Relaxed structures from a DFT study of Ga on Sn's site in SnO2 (P42/mnm)

They can include metastable forms, forms that only their symmetry keeps from distorting, and reference structures, such as a clean host or a free molecule. Many lattices were held, and may come from another functional.

A supercell with the defect (1 Ga, 48 O and 23 Sn atoms, charge +1), relaxed in r2SCAN:
72
Lattice="9.5296 0 0 0 9.5296 0 0 0 9.6208" pbc="T T T"
O 3.202 3.174 0.017
O 8.055 3.322 -0.001
Sn 0 4.761 0.006
O 1.439 6.251 0.037
O 8.087 8.034 0.008
Sn 4.781 9.526 0.01
O 1.428 0.58 0.644
O 8.525 0.848 1.542
O 1.153 8.923 1.54
O 3.89 0.93 1.634
Sn 7.146 2.366 1.597
O 0.918 3.757 1.579
O 5.665 3.813 1.59
O 3.832 5.629 1.592
O 8.601 5.663 1.603
Sn 2.473 7.138 1.582
Sn 7.145 7.129 1.594
O 5.703 8.594 1.608
Sn 2.388 2.314 1.686
O 1.409 6.303 3.141
Sn 9.441 0.092 3.215
O 6.229 1.462 3.224
O 3.318 3.299 3.215
O 8.087 3.284 3.204
Sn 0.005 4.753 3.195
Sn 4.782 4.759 3.21
O 6.23 6.229 3.205
O 3.336 8.061 3.2
O 8.129 8.052 3.174
Sn 4.8 9.518 3.224
O 1.406 1.491 3.27
O 3.834 0.909 4.815
Sn 2.392 2.384 4.804
Sn 7.128 2.404 4.824
O 0.953 3.868 4.806
O 5.699 3.877 4.818
O 3.819 5.712 4.784
O 8.611 5.683 4.797
Sn 2.353 7.173 4.796
Sn 7.181 7.154 4.802
O 5.715 8.599 4.819
O 0.913 8.651 4.782
O 8.58 0.945 4.859
O 3.354 3.351 6.34
Sn 0.016 0.002 6.447
O 1.478 1.486 6.431
O 6.191 1.475 6.425
O 8.058 3.33 6.42
Sn 4.766 4.841 6.403
Sn 9.528 4.763 6.407
O 1.439 6.232 6.408
O 6.235 6.243 6.416
O 3.291 8.073 6.417
O 8.081 8.075 6.416
Sn 4.766 9.515 6.418
Sn 2.493 2.471 7.895
O 3.779 0.904 8.039
O 8.629 0.985 8.035
Sn 7.137 2.397 8.017
O 0.934 3.781 8.04
O 5.626 3.82 8.008
O 3.762 5.651 8.033
O 8.626 5.677 8.017
Sn 7.165 7.147 8.017
Sn 2.316 7.195 8.024
O 5.703 8.62 8.02
O 0.853 8.63 8.07
Ga 9.222 9.512 9.512
O 6.198 1.472 9.606
Sn 4.761 4.751 9.61
O 6.216 6.208 9.605
O 3.368 8.033 9.605

A supercell with the defect (1 Ga, 128 O and 63 Sn atoms, charge +1), relaxed in r2SCAN:
192
Lattice="-9.5296 -9.5296 0 9.5296 -9.5296 0 0 -9.5296 12.8278" pbc="T T T"
O -1.471 -15.752 0.002
Sn -0.002 -14.321 0.005
O 1.459 -12.875 0.001
O -1.444 -11.003 0
O 3.308 -11.019 -0.001
Sn -4.732 -9.53 0.013
Sn 0.003 -9.534 0.002
O -3.303 -8.065 0.003
O 1.448 -8.067 0
O -6.337 -6.366 0.017
O 3.312 -6.222 -0.001
Sn -4.779 -4.787 0.005
Sn 0.002 -4.746 0.003
O 1.437 -3.245 0.041
O -1.458 -1.483 0.01
O -8.099 -8.939 0.653
O -1.005 -18.213 1.541
O -8.375 -10.133 1.536
Sn -2.398 -16.702 1.595
O 0.907 -15.331 1.583
O -3.831 -15.222 1.596
O -5.665 -13.386 1.6
O -0.902 -13.398 1.613
O 3.809 -13.422 1.596
Sn -7.042 -11.91 1.585
Sn -2.361 -11.93 1.605
Sn 2.371 -11.929 1.604
Sn 7.122 -11.917 1.595
O -3.816 -10.465 1.61
O 0.926 -10.464 1.604
O 5.678 -10.458 1.601
O -5.626 -8.593 1.638
O -0.922 -8.608 1.603
O 3.822 -8.617 1.6
Sn -2.367 -7.142 1.607
Sn 2.38 -7.143 1.595
O -3.875 -5.721 1.599
O 0.938 -5.663 1.602
O -0.951 -3.843 1.595
Sn 2.393 -16.749 1.709
O -8.122 -12.719 3.143
Sn -0.082 -18.969 3.207
O -3.328 -17.6 3.213
O -1.445 -15.795 3.205
O 3.309 -15.762 3.244
Sn -4.749 -14.301 3.203
Sn 0.009 -14.338 3.214
Sn 4.764 -14.3 3.218
O 1.461 -12.875 3.201
O -3.298 -12.841 3.206
O 6.215 -12.833 3.205
O -6.186 -10.98 3.204
O -1.447 -10.995 3.206
O 3.308 -11.014 3.203
O 8.116 -11.003 3.173
Sn -4.713 -9.535 3.229
Sn 0.003 -9.532 3.21
Sn 4.749 -9.535 3.204
O -3.279 -8.068 3.214
O 1.451 -8.064 3.195
O -1.453 -6.204 3.204
O 3.317 -6.221 3.191
Sn 0.001 -4.736 3.192
O 1.419 -17.576 3.299
O 0.905 -19.948 4.774
O -0.97 -18.13 4.838
O 3.853 -18.134 4.816
Sn -2.41 -16.668 4.819
O -3.841 -15.203 4.812
O 0.936 -15.221 4.832
O 5.695 -15.219 4.816
O -5.711 -13.36 4.787
O -0.926 -13.389 4.804
O 3.835 -13.38 4.817
O 8.611 -13.356 4.8
Sn -7.161 -11.878 4.796
Sn -2.367 -11.921 4.811
Sn 2.373 -11.926 4.812
Sn 7.157 -11.903 4.804
O -3.818 -10.457 4.829
O 0.926 -10.46 4.81
O 5.701 -10.451 4.799
O -0.92 -8.604 4.813
O 3.828 -8.613 4.806
Sn -2.367 -7.138 4.815
Sn 2.385 -7.137 4.783
O 0.946 -5.651 4.786
Sn 2.398 -16.672 4.868
O 1.452 -22.347 6.399
O -1.452 -20.517 6.412
O 3.297 -20.502 6.406
Sn 0 -19.06 6.418
Sn 4.768 -19.055 6.424
O -3.329 -17.594 6.421
O 1.455 -17.604 6.442
O -1.462 -15.754 6.417
O -6.218 -15.744 6.385
O 3.319 -15.749 6.449
Sn -9.525 -14.284 6.403
Sn -4.774 -14.27 6.403
Sn -0.008 -14.294 6.423
Sn 4.775 -14.288 6.424
O -3.305 -12.828 6.413
O 1.446 -12.832 6.422
O 6.23 -12.832 6.407
O -1.445 -10.99 6.415
O 3.307 -10.992 6.409
Sn -0.001 -9.529 6.421
Sn 4.763 -9.538 6.407
O -3.3 -8.068 6.418
O 1.448 -8.065 6.379
O -1.446 -6.216 6.415
O -0.919 -22.899 8.013
Sn -2.38 -21.444 8.016
Sn 2.38 -21.438 8.013
O -3.84 -19.988 8.014
O 0.924 -19.986 8.023
O -5.697 -18.14 8.012
O -0.935 -18.138 8.023
O 3.834 -18.139 8.029
Sn -7.15 -16.686 7.956
Sn -2.389 -16.675 8.019
Sn 2.38 -16.676 8.042
Sn 7.147 -16.674 8.02
O -8.596 -15.221 8.005
O -3.828 -15.197 8.002
O 0.92 -15.218 8.027
O 5.693 -15.206 8.03
O -0.932 -13.366 8.025
O 3.838 -13.353 8.018
O -5.683 -13.348 8.008
Sn -2.375 -11.899 8.017
Sn 2.376 -11.903 8.02
O -3.843 -10.458 8.022
O 0.935 -10.432 8.028
O -0.906 -8.591 8.035
O -6.18 -15.717 9.518
Sn -0.003 -23.838 9.611
O -3.308 -22.359 9.626
O 1.463 -22.394 9.62
O -1.451 -20.525 9.622
O 3.314 -20.54 9.629
Sn -4.765 -19.07 9.615
Sn -0.004 -19.06 9.624
Sn 4.763 -19.063 9.627
O -8.039 -17.584 9.614
O -3.329 -17.592 9.625
O 1.446 -17.597 9.635
O 6.223 -17.605 9.622
O -1.472 -15.742 9.629
O 3.304 -15.746 9.632
O 8.072 -15.748 9.62
Sn -4.732 -14.264 9.601
Sn 0 -14.289 9.626
Sn 4.744 -14.271 9.627
O -3.3 -12.827 9.629
O 1.443 -12.818 9.626
O -1.469 -10.968 9.627
O 3.289 -10.967 9.631
Sn 0.011 -9.523 9.652
Sn -7.032 -16.591 11.082
O 0.926 -24.832 11.239
O 3.791 -22.973 11.23
O -0.904 -22.921 11.224
Sn 2.371 -21.456 11.225
Sn -2.372 -21.447 11.223
O -3.825 -19.963 11.222
O 0.924 -19.994 11.226
O 5.687 -19.989 11.231
O -5.73 -18.143 11.244
O -0.931 -18.142 11.228
O 3.822 -18.146 11.223
O 8.635 -18.069 11.245
Sn -2.378 -16.68 11.226
Sn 2.379 -16.672 11.23
Sn 7.134 -16.667 11.221
O -3.9 -15.266 11.23
O 0.931 -15.2 11.235
O 5.686 -15.207 11.212
O -0.927 -13.365 11.227
O 3.81 -13.349 11.234
Sn -2.378 -11.909 11.229
Sn 2.329 -11.859 11.234
O 0.855 -10.42 11.28
Ga 9.224 -19.079 12.717
O -3.293 -22.373 12.825
O -6.16 -20.53 12.815
Sn 4.747 -19.065 12.825
O 6.196 -17.6 12.811
O -1.463 -15.739 12.826
Sn 4.771 -14.296 12.813
O -3.33 -12.852 12.818

A supercell with the defect (1 Ga, 48 O and 23 Sn atoms, charge +1), relaxed in HSE06:
72
Lattice="9.5124 0 0 0 9.5124 0 0 0 9.5805" pbc="T T T"
O 3.187 3.158 0.018
O 8.042 3.311 0
Sn 0.002 4.749 0.006
O 1.439 6.238 0.037
O 8.071 8.02 0.009
Sn 4.772 9.507 0.01
O 1.405 0.548 0.671
O 8.505 0.845 1.545
O 3.878 0.922 1.627
Sn 7.131 2.361 1.593
O 0.915 3.746 1.573
O 5.653 3.807 1.582
O 3.829 5.618 1.585
O 8.591 5.652 1.596
Sn 2.469 7.121 1.578
Sn 7.134 7.116 1.59
O 5.692 8.578 1.601
O 1.162 8.91 1.561
Sn 2.383 2.304 1.682
O 1.415 6.283 3.131
Sn 9.423 0.09 3.205
O 6.216 1.46 3.212
O 3.312 3.29 3.202
O 8.069 3.278 3.191
Sn 0.006 4.742 3.183
Sn 4.774 4.749 3.197
O 6.221 6.216 3.191
O 3.333 8.039 3.188
O 8.111 8.038 3.165
Sn 4.791 9.498 3.211
O 1.401 1.491 3.259
O 3.828 0.905 4.796
O 8.567 0.943 4.841
Sn 2.387 2.379 4.784
Sn 7.115 2.398 4.804
O 0.948 3.858 4.788
O 5.689 3.87 4.798
O 3.818 5.701 4.765
O 8.597 5.672 4.778
Sn 7.168 7.14 4.783
Sn 2.35 7.157 4.778
O 0.911 8.633 4.763
O 5.704 8.583 4.8
O 3.35 3.347 6.309
Sn 0.019 0 6.419
O 1.48 1.485 6.408
O 6.18 1.473 6.398
O 8.041 3.323 6.394
Sn 4.761 4.834 6.376
Sn 9.511 4.753 6.381
O 1.441 6.218 6.382
O 6.226 6.231 6.392
O 3.285 8.055 6.392
O 8.065 8.059 6.389
Sn 4.757 9.497 6.391
Sn 2.497 2.473 7.856
O 3.774 0.904 8.005
O 8.611 0.98 7.998
Sn 7.123 2.392 7.983
O 0.934 3.774 8.005
O 5.614 3.814 7.977
O 3.761 5.639 8.001
O 8.613 5.664 7.985
Sn 7.154 7.134 7.984
Sn 2.311 7.182 7.991
O 0.852 8.612 8.029
O 5.691 8.603 7.987
Ga 9.191 9.5 9.47
O 6.189 1.466 9.567
Sn 4.757 4.747 9.571
O 6.211 6.199 9.566
O 3.356 8.019 9.566

A supercell with the defect (1 Ga, 48 O and 23 Sn atoms, charge +1), relaxed in PBEsol:
72
Lattice="9.5435 0 0 0 9.5435 0 0 0 9.6478" pbc="T T T"
O 3.204 3.174 0.019
O 8.066 3.324 0
Sn 0.002 4.768 0.006
O 1.442 6.263 0.038
O 8.107 8.044 0.01
Sn 4.788 9.539 0.011
O 1.426 0.543 0.659
O 8.533 0.839 1.546
O 3.897 0.928 1.639
Sn 7.158 2.369 1.603
O 0.916 3.762 1.583
O 5.673 3.821 1.594
O 3.835 5.63 1.598
O 8.614 5.666 1.608
Sn 2.477 7.148 1.59
Sn 7.156 7.139 1.599
O 5.711 8.609 1.613
O 1.164 8.933 1.57
Sn 2.385 2.309 1.688
Sn 9.45 0.09 3.227
O 6.24 1.466 3.234
O 3.321 3.296 3.221
O 8.1 3.282 3.214
Sn 0.006 4.758 3.205
Sn 4.788 4.763 3.22
O 6.239 6.24 3.214
O 1.407 6.317 3.153
O 3.349 8.061 3.214
O 8.14 8.057 3.186
Sn 4.808 9.529 3.234
O 1.399 1.5 3.281
O 3.839 0.904 4.828
Sn 2.396 2.386 4.816
Sn 7.137 2.406 4.839
O 0.958 3.878 4.821
O 5.708 3.887 4.833
O 3.825 5.715 4.798
O 8.623 5.686 4.811
Sn 2.356 7.182 4.811
Sn 7.192 7.162 4.817
O 5.725 8.614 4.835
O 0.915 8.667 4.798
O 8.593 0.942 4.878
O 6.199 1.481 6.444
O 8.066 3.333 6.439
O 3.364 3.353 6.352
Sn -0.001 4.768 6.426
Sn 4.774 4.852 6.422
O 1.442 6.244 6.427
O 6.247 6.255 6.438
O 3.296 8.078 6.438
O 8.093 8.084 6.434
Sn 4.772 9.528 6.437
Sn 0.02 0 6.467
O 1.483 1.493 6.45
Sn 2.505 2.482 7.915
Sn 7.147 2.4 8.04
O 5.627 3.823 8.031
O 8.642 5.682 8.041
Sn 2.316 7.207 8.048
Sn 7.18 7.16 8.042
O 5.713 8.638 8.044
O 3.781 0.898 8.063
O 8.648 0.989 8.059
O 0.933 3.787 8.061
O 3.762 5.651 8.056
O 0.85 8.647 8.098
Ga 9.225 9.535 9.539
O 6.209 1.476 9.634
Sn 4.769 4.76 9.638
O 6.229 6.221 9.632
O 3.378 8.034 9.632
